{"formula": "wurtzite cadmium selenide", "sg": "P63mc", "xc": "DFT-PBEsol", "volume [Å³/atom]": 28, "measured": "volume = 28.05 Å³/atom (diffraction)"}
{"formula": "HfSnS4", "sg": "P-3m1", "case": "neutral Hf vacancy, 24-atom cell", "xc": "PBE+D3(BJ)", "remark": "doubtful: the moment doesn't fit the electron count, so bands are partly filled on this k-mesh", "total spin magnetic moment of the cell [Bohr magnetons]": 1.449, "maximum site-projected spin moment [Bohr magnetons]": 0.179}
{"formula": "tetragonal Al6Co", "sg": "I4/mmm", "case": "(100)-oriented surface, 5.6 Å slab", "xc": "optB88-vdW", "D(E) averaged from about 0.2 eV below to about 0.2 eV above EF [states/eV per atom]": 0.489}
{"formula": "Janus PtSSe", "case": "2D slab, 2 monolayers", "xc": "DFT (LDA)", "calculated lowest direct band-gap energy E_dir [eV]": 0.843}
{"formula": "C15 Zn2Hf", "case": "neutral interstitial H, 24-atom cell, Zn-rich growth conditions", "xc": "DFT-PBE", "E_form [eV]": -0.1}
{"formula": "monoclinic GeSi2N4", "sg": "Pm", "case": "neutral Ge vacancy (site 2 of 2), calculated in a cell of 42 atoms", "xc": "DFT-PBEsol", "mean outward relaxation of the nearest neighbours around the defect [angstrom]": 0.007, "largest atomic shift in the host crystal [angstrom]": 0.202}
{"formula": "Ti5C2N3", "sg": "R-3m", "xc": "PET-OMat-S (machine-learned potential)", "Hill-averaged shear modulus GH [GPa]": 174.2, "E_VRH [GPa]": 424.4, "C11 [GPa]": 483.0, "C12 [GPa]": 134.1, "C13 [GPa]": 139.6, "C33 [GPa]": 466.6, "measured": "Ti5C2N3 (alloy, Fm-3m): Young's modulus = 459 GPa (298 K, sound velocity); TiC0.40N0.60 (alloy, Fm-3m): shear modulus = 199 GPa (296 K, surface Brillouin scattering)"}
{"formula": "bromellite (beryllia)", "case": "(10-10)-oriented surface, 14.0 Å slab", "xc": "HSE06@PBE", "VBM depth below vacuum [eV]": 8.4}
{"formula": "SnBi2Sb2Te7", "sg": "P-3m1", "case": "neutral Sn-on-Bi antisite, 36-atom cell, from the pure elements", "xc": "r²SCAN+rVV10", "remark": "doubtful: it includes the strain energy of another functional's geometry", "E_form [eV]": 0.1}
{"formula": "HfN", "sg": "I4/mmm", "xc": "DFT (LDA)", "D(E) averaged from about 0.4 eV below to about 0.4 eV above EF [states/eV per atom]": 0.306}
{"formula": "tetragonal Ag3ClF2", "sg": "I4/mmm", "xc": "DFT-PBEsol", "density [g/cm3]": 6.661, "⟨dNN⟩ [angstrom]": 2.315, "lattice parameter a [angstrom]": 3.715, "c-axis lattice parameter [angstrom]": 14.35, "average bond length from F to its 6 closest atoms [angstrom]": 2.526, "average bond length from Cl to its 6 closest atoms [angstrom]": 2.596}
{"formula": "Al2GaAs3", "case": "(100)-cut slab, ~8 Å thick ({110} of the parent cubic lattice), outermost As replaced by Sb", "xc": "DFT-r2SCAN", "calculated bandgap [eV]": 0.8}
{"formula": "tetragonal NbTaTiC3", "sg": "I4mm", "case": "neutral Ta vacancy, calculated in a cell of 30 atoms", "xc": "DFT-r2SCAN", "mean outward relaxation of the nearest neighbours around the defect [angstrom]": 0.066, "largest atomic shift in the host crystal [angstrom]": 0.121}
{"formula": "rhombohedral FeNi", "sg": "R-3m", "case": "(11-20)-oriented surface, 6.3 Å slab", "xc": "DFT-r2SCAN", "D(E) averaged from about 0.2 eV below to about 0.2 eV above EF [states/eV per atom]": 0.778, "spin polarization near the Fermi level [%]": -66.02, "maximum site-projected spin moment [Bohr magnetons]": 3.191}
{"formula": "rocksalt scandium mononitride", "case": "substitutional vanadium on the Sc site, 1 of 16 replaced", "xc": "DFT-PBEsol", "lattice parameter a [angstrom]": 4.441, "average bond length at the dopant site (6 nearest neighbors) [angstrom]": 2.126, "relative change in mean atomic volume [%]": -2.124}
{"formula": "monoclinic NiPtGeSi", "sg": "P21/m", "case": "(010)-oriented surface, 3.5 Å slab", "xc": "DFT-PBEsol", "γ_surf [J m-2]": 1.3}
{"formula": "monoclinic MoWS2Se2", "sg": "Pm", "xc": "r²SCAN+D3(BJ)", "hole effective mass mh* harmonically averaged over directions [mₑ]": 0.809}
{"formula": "cubic Ni2Zr4N", "sg": "Fd-3m", "xc": "MACE-MPA-0 (machine-learned potential)", "formation energy from the elements [eV/atom]": -0.8}
{"formula": "orthorhombic zinc silicate", "sg": "Pbam", "case": "(010)-oriented surface, 4.7 Å slab", "xc": "rigid-ion Morse (force field)", "γ_surf [J m-2]": 1.7}
{"formula": "hexagonal AgCo", "sg": "P-6m2", "case": "(11-20)-oriented surface, 9.5 Å slab", "xc": "DFT-PBE", "γ_surf [J m-2]": 0.8}
{"formula": "beta-gallium(II) sulfide", "sg": "P63/mmc", "case": "2D slab, 1L", "xc": "revPBE+D3", "conduction band minimum below the vacuum level [eV]": 3.5}
{"formula": "tetragonal calcium acetylide", "sg": "I4/mmm", "case": "(001)-oriented surface, 6.3 Å slab", "xc": "DFT-HSE06", "VBM depth below vacuum [eV]": 6.8}
{"formula": "trigonal CaLiP", "sg": "P31m", "case": "substitutional Zn on the Li site, 1 of 9 replaced", "xc": "AM05", "calculated largest spacing between adjacent energy levels near the Fermi level [eV]": 1.262, "calculated energy gap between occupied and unoccupied states [eV]": 0.000}
{"formula": "sodium superoxide", "case": "(010)-cut slab, ca. 8 Å thick, outermost oxygen exchanged for nitrogen", "xc": "DFT-PBEsol", "D(E) averaged from about 0.2 eV below to about 0.2 eV above EF [states/eV per atom]": 1.031}